First-principles data

r2SCAN+rVV10 gives Li2SnGeS4 in I-42m a calculated energy band gap of 2.00 eV.
When ZnSiP2 (I-42d) is measured, the band gap is 2.07 eV (chalcopyrite, pseudodirect). DD-RSH-CAM with spin-orbit coupling gives chalcopyrite ZnSiP₂ a calculated energy band gap of 2.02 eV.
r2SCAN gives SrZrF₆ in Cmme a calculated energy band gap of 7.19 eV.
Measurements on Ag2CdGeS4 (Pna21) find a band gap of 2.32 eV (UV/vis/NIR diffuse reflectance). HSE06 gives Ag2CdGeS4 in Pna21 a calculated energy band gap of 2.02 eV.
r2SCAN+U gives Cs₄V₂O₇ in C2/m a calculated energy band gap of 3.98 eV.
HSE06 predicts that NaCaNdF₆ in P3 (remark: 4f levels left out) has a calculated energy band gap of 9.80 eV.
r2SCAN+rVV10 predicts that Ag₂BeGeS₄ in I-42m has a calculated energy band gap of 1.13 eV.
Measurements on Cd0.2Zn0.8Se (alloy, zincblende, F-43m) find a band gap of 2.37 eV (film, 300 K, spectroscopic ellipsometry). r2SCAN gives ordered Cd₀.₂Zn₀.₈Se in I-4m2 a calculated energy band gap of 1.59 eV.
r2SCAN gives Ti₆Ga₂N in P-3m1 a calculated energy band gap of 0.00 eV.
r2SCAN+rVV10 gives BiTh3Te2 in P4/mmm a calculated energy band gap of 0.00 eV.
HSE06 predicts that Eu₃Si₆O₉N₄ in P3 has a calculated energy band gap of 2.44 eV.
In the lab, LaSF (P4/nmm) shows a band gap of 2.8 eV (optical absorption edge). HSE06 gives PbFCl-type LaSF a calculated energy band gap of 2.39 eV.
HSE06+D3 gives Ag₂PbSeS₂ in Cmc2₁ a calculated energy band gap of 0.24 eV.
an optimally tuned hybrid with spin-orbit coupling predicts that ordered Ga₁.₇₅Al₀.₂₅O₃ in P-1 has a calculated energy band gap of 5.35 eV.
HSE06 gives jadeite (NaAlSi₂O₆) in C2/c a calculated energy band gap of 7.43 eV.
r2SCAN predicts that K2BaMg2Pb5 in Immm has a calculated energy band gap of 0.00 eV.